Computed values

Calculations on HfGeO4 (Cmmm) with MACE-MPA-0 (machine-learned potential) (remark: without LO-TO splitting) yield a highest-frequency Γ mode without LO–TO splitting of 763 cm⁻¹.

With PBEsol, we obtain for CdGeO3 (R-3c) (+2% biaxial strain in the (0001) plane) (remark: without LO-TO splitting) a highest-frequency Γ mode without LO–TO splitting of 680 cm⁻¹.

With r2SCAN, we obtain for antifluorite Mg2Pb (ε_biax = +1.5% in the (001) plane) (remark: without LO-TO splitting) a highest-frequency Γ mode without LO–TO splitting of 219 cm⁻¹.

As measured, O3Sc2 (Ia-3) has a highest zone-centre phonon of 669 cm⁻¹ (powder, Raman). Calculations on cubic O3Sc2 (Ia-3) with PET-MAD-S 1.6 (machine-learned potential) (remark: without LO-TO splitting) yield a highest-frequency Γ mode without LO–TO splitting of 648 cm⁻¹.

With PBE, we obtain for orthorhombic S5Ta2 (Pmmn) (remark: doubtful: it relaxed to a cell whose proportions differ from the given one's by over 8%; without LO-TO splitting) a highest-frequency Γ mode without LO–TO splitting of 539 cm⁻¹.

With LDA, we obtain for hexagonal BeSiZr (P6_3/mmc) ((11-20)-plane biaxial strain: -3%, cell clamped out of plane) (remark: without LO-TO splitting) a highest-frequency Γ mode without LO–TO splitting of 749 cm⁻¹.

As measured, unstrained GaN (P63mc) has a highest zone-centre phonon of 692 cm⁻¹ (300 K, inelastic x-ray scattering). Calculations on GaN (cell parameters taken from AlN) with PBEsol (remark: without LO-TO splitting) yield a highest-frequency Γ mode without LO–TO splitting of 760 cm⁻¹.

As measured, AgGaO2 (3-layer polytype, R-3m) has a highest zone-centre phonon of 674 cm⁻¹ (powder, Raman). Calculations on orthorhombic AgGaO2 (Cmmm) with SevenNet-l3i5 (machine-learned potential) (remark: without LO-TO splitting) yield a highest-frequency Γ mode without LO–TO splitting of 612 cm⁻¹.

Calculations on a sheet of SnMgO2 with LDA (remark: without LO-TO splitting) yield a highest-frequency Γ mode without LO–TO splitting of 646 cm⁻¹.

With PBEsol, we obtain for rhombohedral ordered RuSi0.25Ge0.75 (R3) (remark: without LO-TO splitting) a highest-frequency Γ mode without LO–TO splitting of 410 cm⁻¹.

With PBE, we obtain for monoclinic ordered GeS0.5Se1.5 (C2) ([001] axis strained uniaxially by -1.6%) (remark: without LO-TO splitting) a highest-frequency Γ mode without LO–TO splitting of 348 cm⁻¹.

With TPSS, we obtain for beta-AlNi (remark: without LO-TO splitting) a highest-frequency Γ mode without LO–TO splitting of 310 cm⁻¹.

With PBEsol, we obtain for monoclinic ordered Rb0.5Na0.5HO (Pm) (remark: without LO-TO splitting) a highest-frequency Γ mode without LO–TO splitting of 3717 cm⁻¹.

With PBEsol, we obtain for Al5P2As3 (I-4m2) (-2% uniaxial strain along [100]) (remark: without LO-TO splitting) a highest-frequency Γ mode without LO–TO splitting of 452 cm⁻¹.

With PET-OMAD-S+D3(BJ) (machine-learned potential), we obtain for CuAu-ordered In0.5Ga0.5Sb ((001)-plane biaxial strain: +2%, cell clamped out of plane) (remark: without LO-TO splitting) a highest-frequency Γ mode without LO–TO splitting of 198 cm⁻¹.

With PET-OMAD-S (machine-learned potential), we obtain for trigonal BePb2S2Se (P3m1) (remark: without LO-TO splitting) a highest-frequency Γ mode without LO–TO splitting of 335 cm⁻¹.

Calculations on B2 WMo (Pm-3m) with PBE (remark: without LO-TO splitting) yield a highest-frequency Γ mode without LO–TO splitting of 183 cm⁻¹.

Calculations on monoclinic Cl4CuSb (P2/m) with vdW-DF2 (remark: without LO-TO splitting) yield a highest-frequency Γ mode without LO–TO splitting of 253 cm⁻¹.

With MACE-MPA-0 (machine-learned potential), we obtain for ScTaO4 (I-4m2) (remark: without LO-TO splitting) a highest-frequency Γ mode without LO–TO splitting of 643 cm⁻¹.

With PBEsol, we obtain for a sheet of S2Zr (remark: without LO-TO splitting) a highest-frequency Γ mode without LO–TO splitting of 342 cm⁻¹.

Calculations on trigonal Al2Mo (P-3m1) with RPBE (remark: without LO-TO splitting) yield a highest-frequency Γ mode without LO–TO splitting of 397 cm⁻¹.

Calculations on NaBiSn2O6 (P4mm) (on the lattice of NaBiTi2O6) with PBE (remark: without LO-TO splitting) yield a highest-frequency Γ mode without LO–TO splitting of 831 cm⁻¹.

Calculations on FeTeS (Pmn21) with PET-OMat-S+D3(BJ) (machine-learned potential) (remark: without LO-TO splitting) yield a highest-frequency Γ mode without LO–TO splitting of 355 cm⁻¹.

With PBEsol, we obtain for neighborite (F3MgNa) (ε_biax = +0.75% in the (001) plane) (remark: without LO-TO splitting) a highest-frequency Γ mode without LO–TO splitting of 479 cm⁻¹.

Calculations on tetragonal CoFe6Mn (P4/mmm) with PBE (remark: without LO-TO splitting) yield a highest-frequency Γ mode without LO–TO splitting of 319 cm⁻¹.

Calculations on rhombohedral ordered AlP0.5Sb0.5 (R3m) (+2.4% shear, axes [1-100] and [11-20]) with PBE (remark: without LO-TO splitting) yield a highest-frequency Γ mode without LO–TO splitting of 405 cm⁻¹.

Calculations on monoclinic IrNiPt2Si4 (Pm) with MACE-MPA-0 (machine-learned potential) (remark: without LO-TO splitting) yield a highest-frequency Γ mode without LO–TO splitting of 410 cm⁻¹.

Calculations on L10 PdPt (P4/mmm) (ε_biax = +0.75% in the (001) plane) with PBE (remark: without LO-TO splitting) yield a highest-frequency Γ mode without LO–TO splitting of 199 cm⁻¹.

In the lab, unstrained BN (hexagonal, AA' stacking, P63/mmc) shows a highest zone-centre phonon of 1366 cm⁻¹ (Raman spectroscopy). With PET-OMat-S (machine-learned potential), we obtain for w-BN (ε_biax = -0.75% in the (0001) plane) (remark: without LO-TO splitting) a highest-frequency Γ mode without LO–TO splitting of 1126 cm⁻¹.

Calculations on ThIr2Si2 (P4/nmm) (-1.5% biaxial strain in the (001) plane) with r2SCAN (remark: without LO-TO splitting) yield a highest-frequency Γ mode without LO–TO splitting of 432 cm⁻¹.

Calculations on orthorhombic AlO4Ta (Cmmm) with PBEsol (remark: without LO-TO splitting) yield a highest-frequency Γ mode without LO–TO splitting of 841 cm⁻¹.

Calculations on orthorhombic N5TaTi4 (Immm) with SevenNet-0 (machine-learned potential) (remark: without LO-TO splitting) yield a highest-frequency Γ mode without LO–TO splitting of 545 cm⁻¹.